Simulation summary

Experiment gives SrTeO4 (Pbcn) a volume of 15.40 Å³/atom (295 K, diffraction). SrTeO4 in P2/c was studied in r2SCAN+rVV10, where its volume per atom equals 14.4 Å3/atom. Phosphorus on the carbon site (PC) (next to 3 Hf and 3 Ti) in HfWTi2C4 in R-3m (1/16 substitution) was studied in r2SCAN+SOC (remark: doubtful: the cells may differ in a second way, such as a distortion that only some of them made, so their differences needn't come from the stated change), where its average DOS within approximately ±0.4 eV of the Fermi level equals 0.212 states/eV per atom. A neutral boron vacancy (VB) in PbGaBO4 in Pnma (supercell size: 28 atoms) was studied in GW (G0W0 from r2SCAN), where its calculated largest eigenvalue gap in the neighborhood of the Fermi level equals 1.429 eV and its calculated energy of the lowest unoccupied state relative to the highest occupied state equals 1.228 eV. Gallium on the aluminum site (GaAl) (site 1 of 2) in Al4Hf2ZrC6 in R-3m (1/16 substitution) was studied in GGA-PBEsol, where its average DOS within approximately ±0.4 eV of the Fermi level equals 0.137 states/eV per atom. Ir2PtAl2Co in I4/mmm was studied in GGA-PBEsol, where its net spin moment equals 0.40 Bohr magnetons per atom. Within HSE, ordered Cd0.875Zn0.125Se0.625Te0.375 in Pm is found to have an a-axis lattice constant of 7.652 Å, a unit-cell edge length b of 4.412 Å and a lattice constant c of 14.45 Å. A neutral aluminum vacancy (VAl) in AlBN2 in R3m (supercell size: 64 atoms) was studied in r²SCAN, where its average outward relaxation of the first-neighbor shell around the defect equals 0.029 Å and its maximum host-atom displacement equals 0.165 Å. Lithium on the zinc site (LiZn) in Ru2ZnAl3 in P4/mmm (1/4 substitution) was studied in r2SCAN+SOC, where its substitution energy equals -0.06 eV.